First-principles data

At the r²SCAN+U level, MnCoF4 [P2/m] shows a volume of 12.3 Å³/atom. At the r²SCAN+rVV10 level, YAgLi2Br6 [C2] shows a volume of 26.5 Å³/atom. At the r²SCAN level, Bi2Ni2ZrMg [P-4m2] shows a volume of 20.1 Å³/atom. At the r²SCAN+U+rVV10 level, FeNbCl8 [Cmcm] shows a volume of 26.7 Å³/atom. Experimentally, CoF2 (P42/mnm) has a volume of 11.68 Å³/atom (diffraction). At the r²SCAN+rVV10 level, rutile-type CoF2 shows a volume of 11.4 Å³/atom. According to r²SCAN, Li4B3N3Se2 [R32] has a volume of 13.8 Å³/atom. According to r²SCAN, Hf6Os8Be15 [Fm-3m] has a volume of 12.7 Å³/atom. At the rev-vdW-DF2 level, LaSbTe [P4/nmm] shows a volume of 30.9 Å³/atom. At the HSE06 level, Nb2CsCl7 [Fdd2] shows a volume of 28.9 Å³/atom. According to r²SCAN+rVV10, Ni6Mn2Mg [Fmmm] has a volume of 11.7 Å³/atom. At the r²SCAN level, Ti5Si2C3 MAX phase shows a volume of 12.3 Å³/atom. When V3O5 (C2/c) is measured, the volume is 10.17 Å³/atom (diffraction). At the r²SCAN+U level, V3O5 [Cc] shows a volume of 10.0 Å³/atom. At the r²SCAN level, V2NaF6 [P4/nbm] shows a volume of 13.2 Å³/atom. At the HSEsol level, TlRbSe2 [I-4m2] shows a volume of 31.0 Å³/atom. At the r²SCAN+rVV10 level, Ra2PtUO6 [I4/m] shows a volume of 16.4 Å³/atom. At the r²SCAN level, PtXeF6 [P-1] shows a volume of 18.5 Å³/atom.